## trisilicon tetranitride (Si₃N₄), (0001) film, ≈7-Å-thick layer
PBE results
ionisation energy: 5.77 eV

## (1 0 0) orthorhombic InAl₄P₃As₂ surface (space group Imm2), film 6.0 angstroms in thickness
PBEsol results
nearest-neighbor distance averaged over all atoms: 2.397 Å
height difference between the highest and lowest nuclei in the film: 4.735 Å
min. internuclear distance: 2.350 Å

## (1 0 0) β-elemental tin surface (space group I4₁/amd), film 14.6 angstroms in thickness
PBEsol results
electronic DOS in a window of about ±0.2 eV centered on the Fermi energy: 0.576 states/eV per atom

## (0 1 0) monoclinic LiAg₃Br₄ surface (space group C2/m), film 6.1 angstroms in thickness
PBE results
nearest-neighbor distance averaged over all atoms: 2.648 Å
height difference between the highest and lowest nuclei in the film: 4.141 Å
min. internuclear distance: 2.447 Å

## orthorhombic ZrMoS₄ (space group Pmma), neutral S antisite on the Mo site (SMo), 24 atoms/cell
LDA results
electronic DOS in a window of about ±0.4 eV centered on the Fermi energy: 0.492 states/eV per atom

## (1 1 0) NaCl-type lanthanum monoantimonide surface, film 4.6 angstroms in thickness
MACE-MPA-0 (machine-learned potential) results
surface energy: 0.80 J/m^2

## (112̄0) trigonal BeZn₂S₃ surface (space group P3m1), film 3.7 angstroms in thickness
HSE06@PBE results
calculated band gap: 4.57 eV

## cubic indium metal (In) (space group Fm3̄m), (0 0 1) slab, film 21.1 angstroms in thickness
PBEsol results
remark: doubtful
electronic DOS in a window of about ±0.2 eV centered on the Fermi energy: 0.455 states/eV per atom

## (1 1 0) CsCl-type CoTi surface, film 8.4 angstroms in thickness
r2SCAN results
remark: doubtful: it includes the strain energy of another functional's geometry
surface energy: 2.24 J/m^2

## tetragonal LiLaIn₆ (space group P4/mmm)
r2SCAN results
electronic DOS in a window of about ±0.4 eV centered on the Fermi energy: 0.459 states/eV per atom

## trigonal GeSn₂SiO₈ (space group P3)
MACE-MPA-0+D3(BJ) (machine-learned potential) results
atomic volume: 19.8 Å^3/atom

## ZrSn3Se8 (space group P-3m1), sheet, 2 layers
PBE+D3(BJ) results
ionisation energy: 5.98 eV

## orthorhombic In₂TeS₂ (space group Imm2)
LDA results
heat of formation: -0.47 eV atom⁻¹

## GeC, neutral C-on-Ge antisite in a sheet, 32-atom cell
PBE results
distance between the outermost atomic planes: 0.000 Å
mean radial shift ⟨Δr⟩ of the defect's first neighbours (negative if inward): -0.367 Å
displacement d_max of the most displaced host atom: 0.367 Å

## triclinic Zn₄Ge₂SnSiN₈ (space group P1)
PBE results
atomic volume: 11.9 Å^3/atom

## rutile TiO2 (space group P42/mnm), (001) surface, 5.9 Å film
PET-OMAD-S (machine-learned potential) results
surface energy: 1.10 J/m^2
expt.: TiO2 (rutile, P42/mnm): mean surface energy = 2.2 J/m² (anhydrous surface)

## (1 1 0) tetragonal HfTi₂N₃ surface (space group I4/mmm), film 8.7 angstroms in thickness
PBEsol results
surface energy: 1.57 J/m^2

## SnMoSe4 (space group P21/m)
PBE+D3(BJ) results
electronic DOS in a window of about ±0.4 eV centered on the Fermi energy: 0.354 states/eV per atom

## (0001) D019 Ni₃Sn surface, film 8.4 angstroms in thickness
LDA results
calculated band gap: 0.00 eV
expt.: bulk Ni3Sn (P63/mmc): band gap = 0 eV (metallic, no gap)

## gamma-GeSi₂N₄
PET-OMAD-S (machine-learned potential) results
heat of formation: -0.89 eV atom⁻¹

## Ni (space group Fm-3m)
PBEsol results
net spin moment: 0.65 μB per atom
expt.: saturation moment per atom = 0.61 μB (fcc, 298 K)

## tetragonal TiFeSb₄ (space group I422)
PBE results
atomic volume: 21.2 Å^3/atom

## (1 1 0) tetragonal CoPtPdNi surface (space group P4mm), film 7.5 angstroms in thickness
PBE results
remark: doubtful: it includes the strain energy of another functional's geometry
surface energy: 2.13 J/m^2

## (1 0 0) tetragonal rutile vanadium(IV) oxide surface, film 4.6 angstroms in thickness
PBE results
electronic DOS in a window of about ±0.2 eV centered on the Fermi energy: 0.414 states/eV per atom
spin polarization ratio near the Fermi energy: 99.55 %
largest on-site spin moment: 1.039 μ_B